Calculated properties

compound, symmetry, system, method, calculated minimum vertical band gap [eV], observed
PbV2O6, Pnma, +1.2% shear strain between [001] and [010], HSE06 hybrid DFT, 3.253, unstrained PbV2O6 (Pnma): band gap 2.6 eV
LiGaO2, P41212, -, r2SCAN meta-GGA, 3.916, "LiGaO2 (orthorhombic, Pna21): band gap 5.6 eV"
ordered SnBr₀.₅I₁.₅, P3m1, -, DFT-LDA, 1.575, -
cubic perovskite PbTiO₃, -, started as Pmmm, GW (G0W0 from LDA), 2.823, -